With vdW-DF2, we obtain for ZnCN2 [R-3m] (+1% uniaxial strain along [1-100]) a calculated band gap of 1.9 eV. In experiments on unstrained ZnCN2 (I-42d), the band gap is 4.32 eV (indirect gap). With WC, we obtain for Cs1 Fe1 I3 [No. 194] (non-spin-polarized) (remark: doubtful: the gap is so narrow that the bands may be crossed or inverted) a calculated smallest direct gap of 0.235 eV. With PBEsol+D3(BJ), we obtain for PbP [P-3m1] a density of states within about 0.2 eV of the Fermi level of 0.505 states/eV per atom and a mean Fermi velocity of 8.627 10⁵ m/s. Calculations on Al2 Ir1 Ni3 Ti6 [No. 156] with AM05 yield a density of states within about 0.4 eV of the Fermi level of 0.975 states/eV per atom and a largest spin moment on one atom of 0.010 μB. Calculations on Ag4 Al1 [No. 166] with r²SCAN yield a volume of 17 Å³/atom. Calculations on YRh3Si2 [P6/mmm] with r²SCAN yield a volume of 16 Å³/atom. Calculations on AlB2-type VB2 [P6/mmm] with PET-OMat-S (machine-learned potential) yield a bulk modulus of 275 GPa. In experiments on VB2 (P6/mmm), the bulk modulus is 322 GPa. With PBEsol+DMFT, we obtain for Ag3 Al3 Co1 [No. 160] a calculated band gap of 0.0 eV. With r²SCAN, we obtain for S1 Sc2 Y1 [No. 166] a volume of 24 Å³/atom. With optPBE-vdW, we obtain for Al5 Co1 Ni1 Ta1 [No. 25] a volume of 14 Å³/atom. Calculations on orthorhombic BaTiO$_3$ with WC yield a calculated smallest direct gap of 2.383 eV. In the lab, BaTiO3 (tetragonal, P4mm) shows a smallest direct gap of 3.05 eV (single crystal, 298 K, from k^2 extrapolation, optical absorption edge). Calculations on Al1 Hf1 Pd2 [No. 194] with PET-OMAD-S (machine-learned potential) yield a lowest optical phonon at the zone centre (negative if imaginary) of 82.87 cm⁻¹. With HSE03, we obtain for Ir1 Mn1 Ru1 Ti1 [No. 129] a calculated band gap of 0.0 eV. Calculations on Mn6ZnSn [Pm] with PBEsol yield a lattice constant a of 5.264 Å, a lattice constant b of 4.185 Å, a lattice constant c of 5.303 Å, a density of 8.406 g/cm³, a mean distance to the nearest neighbour of 2.470 Å and a β of the conventional cell of 119.7 °. Calculations on Ga1 Sb2 Se1 [No. 12] (initial space group P-1) with PBEsol yield a shortest distance from Ga to another atom of 2.503 Å. With PBEsol, we obtain for Ga5 Ni2 Rh1 Ru2 [No. 166] a volume of 13 Å³/atom.